DFT results

Q: What does DFT-r2SCAN give for Rh₂Se₃ [R3̄c, No. 167]?
A: The bulk modulus is 128 GPa.

Task: estimate the r2SCAN+U result for NiMnF₆ [R3̄, No. 148].
Answer: bulk modulus 40 GPa

Task: estimate the DFT-r2SCAN result for GeSiO₄ [I4̄, No. 82].
Answer: bulk modulus 28 GPa

Task: estimate the DFT-r2SCAN result for Mg₃Ni₂CuH₃ [P3̄m1, No. 164].
Answer: bulk modulus 87 GPa

Q: What does DFT-r2SCAN give for MgVFe₄Si₂ [P4/mmm, No. 123]?
A: The bulk modulus is 229 GPa.

Task: estimate the DFT-r2SCAN result for LiTbW₂O₈ [P1, No. 1].
Answer: bulk modulus 76 GPa

Q: What does DFT-r2SCAN give for Li₂GeF₆ [P321, No. 150]?
A: The bulk modulus is 50 GPa.

Q: What does DFT-r2SCAN give for L10 CoNi [P4/mmm]?
A: The bulk modulus is 224 GPa.

Q: What does DFT-r2SCAN give for perovskite TmScO₃?
A: The bulk modulus is 183 GPa.

Measurements on SnSe (alpha-SnSe, GeS type, orthorhombic Pnma) find a bulk modulus of 31.1 GPa (synchrotron powder XRD in DAC).
Task: estimate the r2SCAN+rVV10 result for rock-salt SnSe.
Answer: bulk modulus 56 GPa

Q: What does DFT-r2SCAN give for Co₈Be₃B₆ [Cmmm, No. 65] (spin-paired calculation)?
A: The bulk modulus is 251 GPa.

Task: estimate the DFT-r2SCAN result for CeRh₄B₄ [P4₂/nmc, No. 137].
Answer: bulk modulus 243 GPa